K3W4O12 [Im-3m], at 8 GPa; MACE-MPA-0 (machine-learned potential); volume 13 Å³/atom
Pb2CaI6 [P3m1], +1.5% biaxial strain in the (0001) plane; PET-OMat-S+D3(BJ) (machine-learned potential); volume 42 Å³/atom
Pb2SnZrO6 [Fm-3m]; r²SCAN (remark: doubtful); hole effective mass (harmonic mean over directions) 0.818 mₑ
HfNbN2 [Cm]; PET-MAD-S 1.6 (machine-learned potential); ΔHf -1.6 eV/atom
LiBiCr4O8 [I-4m2], +1.2% uniaxial strain along [100]; GGA-PBEsol; average electron effective mass 0.82 mₑ
ZnSc2SiO6 [I4/m]; MACE-MPA-0 (machine-learned potential); volume 10 Å³/atom
FeCoPdNi [Pmmm], +3% uniaxial strain along [010], other dimensions held; r²SCAN; magnetic moment per atom 1.5 μ_B/atom [experiment: unstrained FeCoPdNi (alloy, Fm-3m): saturation moment per atom = 1.453 μB (50 K, isothermal magnetization)]
VAsBr, free-standing 2D crystal; GGA-PBEsol; electronic density of states near the Fermi level (within about 0.2 eV) 0.841 states/eV per atom; degree of spin polarisation around EF -26.94 %; highest spin moment of any atom 0.478 μB
cubic Pb2ScTaO6 [Fm-3m]; r²SCAN; computed bandgap 3.1 eV
ZnGeO2 [P4mm], on the lattice of SnGeO2; GGA-PBE; average electron effective mass 0.61 mₑ
CuTaO3 [Cmcm]; PBE+U; average electron effective mass 0.99 mₑ
SrCoNO2 [P4/mmm], +1.6% uniaxial strain along [110]; GGA-PBEsol; electronic density of states near the Fermi level (within about 0.2 eV) 0.737 states/eV per atom; strain energy per atom 1.783 meV/atom; uniaxial tensile stress (negative in compression) 3.526 GPa
calcium thiogallate (CaGa2S4) [Cccm], +0.75% uniaxial strain along [100]; GGA-PBEsol; distance from Ca to its farthest first-shell neighbor 3.010 Å; ⟨ε⊥⟩ -0.183 %
Cd5SeTe4 [R3m], -0.8% biaxial strain in the (0001) plane; GGA-PBEsol; volume 33 Å³/atom
2H-silicon carbide; revPBE; computed smallest direct gap 3.948 eV [experiment: SiC (cubic, F-43m): smallest direct gap = 6.0 eV (300 K)]
WHfSTe3 [P-3m1]; rev-vdW-DF2; ΔHf -0.6 eV/atom
α-cesium lead bromide, +3% uniaxial strain along [110]; r²SCAN; computed bandgap 2.0 eV
C [Fd-3m], +2% biaxial strain in the (001) plane, other dimensions held; GGA-PBEsol; strain energy per atom 16.01 meV/atom; average in-plane stress (tensile positive) 22.33 GPa
W3MoO12 [P4mm]; HSE06@PBE; computed smallest direct gap 1.815 eV
Al3PAs2 [I-4m2], +3.6% uniaxial strain along [001]; WC; computed smallest direct gap 1.852 eV
hexagonal perovskite cesium magnesium chloride, +0.5% biaxial strain in the (0001) plane; PBE0@PBE; computed bandgap 7.2 eV [experiment: unstrained CsMgCl3 (P63/mmc): band gap = 8.5 eV]
LaFeAl2O6 [Fm-3m]; GGA-PBEsol (remark: not the ground state); theoretical density 5.640 g/cc; nearest-neighbor distance averaged over all atoms 2.004 Å; a 7.404 Å; ⟨d⟩ from the Fe site to its 12 NNs 2.618 Å
Sb4Se3Te3, free-standing 2D crystal, +4.5% biaxial strain in its plane; GGA-PBEsol (remark: doubtful); valence band maximum below the vacuum level 5.2 eV
InGa2N3 [I-4m2], -1% uniaxial strain along [001]; GGA-PBEsol; volume 13 Å³/atom
WReS4 [P-6m2]; r2SCAN+D3(BJ); a 3.197 Å; cell parameter along the c axis 12.17 Å; theoretical density 7.683 g/cc; nearest-neighbor distance averaged over all atoms 2.395 Å
β-titanium; revTPSS; volume 17 Å³/atom [experiment: volume = 17.68 Å³/atom (298 K, diffraction)]
SnSiO4 [Pc], +1.5% biaxial strain in the (001) plane; r²SCAN (remark: doubtful); hole effective mass (harmonic mean over directions) 5.304 mₑ
La2CdGe [Amm2], on the lattice of La2CdSi; WC; electronic density of states near the Fermi level (within about 0.2 eV) 1.079 states/eV per atom; average band velocity magnitude at EF 2.050 10⁵ m/s
Zr3O [R-3c], +1.5% uniaxial strain along [0001], other dimensions held; GGA-PBE (remark: doubtful); electronic density of states near the Fermi level (within about 0.2 eV) 0.446 states/eV per atom
InGaSeTe [P-3m1], +2% biaxial strain in the (0001) plane, other dimensions held; PBE+D3(BJ); frequency of the lowest Γ-point optical mode (negative values denote imaginary frequencies) 15.47 cm⁻¹
WC3O8 [C2], at 8 GPa; GGA-PBEsol; volume 9 Å³/atom
TiSiO4 [F-43m], at 3 GPa; HSE; computed smallest direct gap 6.335 eV